Calculated properties

Formula, Symmetry, System, Method, Atomic volume [Å³/atom], measured
Ru2BC, No. 187, 4/4 SL, MS-PBEl, 9.9, -
Y2La2GePTe2, No. 65, 1/1 SL, PET-MAD-S 1.6 (machine-learned potential), 29.6, -
WTaN, No. 129, -, PET-OMat-S (machine-learned potential), 12.7, -
Al4WCrTi4, No. 83, -, PET-OMat-S (machine-learned potential), 16.3, -
ZnMgO2, No. 123, 1/1 SL, PBEsol+D3(BJ), 9.3, -
MoAs2, Cmc21, -, PET-OMAD-S (machine-learned potential), 16.7, MoAs2 (C2): volume 16.77 Å³/atom (diffraction)
Ga2Y6CN, No. 123, 1/1 SL, DFT-PBEsol, 21.4, -
Y2Hf4C3N3, P2/m, 1 + 1 superlattice, DFT (r2SCAN), 13.0, -
HgAgHf4N2, No. 164, 2/2 SL, DFT (LDA), 15.3, -
CuZr2AsP, No. 156, 4/4 SL, DFT (r2SCAN), 17.2, -
Cu3Hf, No. 221, -, PET-OMat-S (machine-learned potential), 14.7, -
Ag5Sn, Cmmm, -, LAK, 20.3, -